Calculated properties

Q: What does MACE-MPA-0 (machine-learned potential) give for K2SrC2O6 (R-3m) (remark: without LO-TO splitting)?
A: The top zone-centre optical mode is 1371 cm^-1.

Task: estimate the PBE result for Mn2HgSn (#47) ((100) in-plane biaxial strain of +4.5%).
Answer: longest Sn bond length in the first coordination shell 3.202 Å and (100) out-of-plane strain -4.010 %

Q: What does PBE give for La2PbHfO6 (R-3) (-1.5% biaxial strain in the (0001) plane)?
A: The a-axis length is 6.113 Å, the lattice constant c is 15.06 Å, the ρ_calc is 7.764 g/cm^3, the nearest-neighbor distance averaged over all atoms is 2.184 Å, the minimum first-shell distance around O is 2.093 Å and the longest O bond length in the first coordination shell is 2.093 Å.

Q: What does PBEsol give for Ti2ZrCN2 (#139) ((110) in-plane biaxial strain of -3%)?
A: The volume is 10 Å3/atom.

Task: estimate the LDA result for MnCl2 (R-3m) (on the lattice of NiCl2).
Answer: highest spin magnetic moment among all atomic sites 4.244 Bohr magnetons

Task: estimate the PBEsol result for monoclinic potassium hexachlorostannate(IV).
Answer: volume 28 Å3/atom
As measured, K2SnCl6 (P4/mnc) has a volume of 27.61 Å³/atom (diffraction).

Task: estimate the PBE result for BaNaAgSnSe4 (C2).
Answer: volume 30 Å3/atom

Task: estimate the r2SCAN+rVV10 result for NiN6H12O4 (#12) (+3.6% axial strain in the [010] direction).
Answer: a-axis length 10.34 Å, lattice constant b 6.820 Å, lattice constant c 5.743 Å, ρ_calc 1.976 g/cm^3, nearest-neighbor distance averaged over all atoms 1.128 Å and minimum first-shell distance around H 1.020 Å
Measurements on NiN6H12O4 (C2/m) find a = 10.628, b = 6.887, c = 5.974 Å (single crystal, 295 K, single-crystal X-ray diffraction, on the paper's own axes). Measurements on unstrained NiN6H12O4 (trans, monoclinic, C2/m) find a density of 1.82 g/cm³ (295 K).

Task: estimate the HSE06 result for a 2D form of ScAsSe2Te.
Answer: calculated band gap Eg 0.6 eV

Q: What does PET-OMAD-S (machine-learned potential) give for Mo2Ti2CN3 (#160)?
A: The lowest zone-center optical phonon frequency (negative if imaginary) is 115.8 cm^-1.

Q: What does PBE0@PBE give for Na4SnO4 (P-1) (+2% uniaxial strain along [001])?
A: The calculated band gap Eg is 4.4 eV.

Task: estimate the WC result for CdMg3O4 (#8) (applied [010]–[001] shear of +1.8%).
Answer: strain energy per atom 0.423 meV atom⁻¹ and shearing stress (τ) 0.593 GPa